DFT results

Calculations on NaCrBr3 (space group P-1, no. 2) with r2SCAN+rVV10 yield a mean atomic volume of 27 A^3/atom.
With r2SCAN+U+rVV10, we obtain for CsSrCrF5 (space group I4/mmm, no. 139) a mean atomic volume of 17 A^3/atom.
Calculations on Rh3CuGa2 (space group P-3m1, no. 164) with GGA-PBEsol yield a mean atomic volume of 13 A^3/atom.
With r²SCAN, we obtain for YFe6Ge6 (space group P6/mmm, no. 191) a mean atomic volume of 14 A^3/atom.
With r²SCAN, we obtain for berdesinskiite (TiV2O5) a mean atomic volume of 10 A^3/atom.
Calculations on Na3Au5Ga7 (space group C2, no. 5) (ISPIN = 1) with r²SCAN yield a mean atomic volume of 20 A^3/atom.
Calculations on ThMnH8 (space group Amm2) with r²SCAN yield a mean atomic volume of 7 A^3/atom.
With HSEsol, we obtain for Ag2PdBr6 (space group R-3, no. 148) a mean atomic volume of 27 A^3/atom.
Calculations on K3LiNiCl6 (space group R-3m, no. 166) with r2SCAN+U+rVV10 yield a mean atomic volume of 26 A^3/atom.
When Sr2FeMoO6 (I4/mmm) is measured, the volume is 12.28 Å³/atom (diffraction). Calculations on double perovskite strontium iron molybdate (space group I4/m, no. 87) with r²SCAN yield a mean atomic volume of 12 A^3/atom.
In the lab, Li3TaO4 (C2/c) shows a volume of 9.39 Å³/atom (diffraction). With HSE, we obtain for Li3TaO4 (space group P63mc) a mean atomic volume of 11 A^3/atom.
Calculations on TiNbBO (space group Cmcm, no. 63) with GGA-PBE yield a mean atomic volume of 11 A^3/atom.
With r²SCAN, we obtain for Zr2CoP (space group P21/m) a mean atomic volume of 17 A^3/atom.
With r2SCAN+U, we obtain for KV2O4 (space group Pmmn, no. 59) a mean atomic volume of 14 A^3/atom.
With r²SCAN, we obtain for Ba2AlSi3 (space group R32, no. 155) a mean atomic volume of 27 A^3/atom.
Calculations on Sr2NiO3Cl (space group P4/nmm, no. 129) with r2SCAN+rVV10 yield a mean atomic volume of 15 A^3/atom.
With r²SCAN, we obtain for NbAuAl (space group P-6m2, no. 187) a mean atomic volume of 17 A^3/atom.
Calculations on Sc2MnGa8 (space group P4/mmm, no. 123) with r²SCAN yield a mean atomic volume of 17 A^3/atom.
Measurements on YbTaO4 (P2/c) find a volume of 11.96 Å³/atom (diffraction). With r²SCAN, we obtain for YbTaO4 (space group P2/c) a mean atomic volume of 12 A^3/atom.
With r²SCAN, we obtain for Zr5FeAl4 (space group Cm, no. 8) a mean atomic volume of 19 A^3/atom.
With r2SCAN+U, we obtain for CoVO4 (space group Cmcm, no. 63) a mean atomic volume of 11 A^3/atom.
Calculations on FrRaCrF5 (space group I4/mmm, no. 139) with r2SCAN+U+rVV10 yield a mean atomic volume of 19 A^3/atom.
Calculations on Pd2TeO6 (space group P312, no. 149) with HSE yield a mean atomic volume of 12 A^3/atom.
Calculations on GdMnAu2 (space group Fm-3m, no. 225) with r²SCAN yield a mean atomic volume of 20 A^3/atom.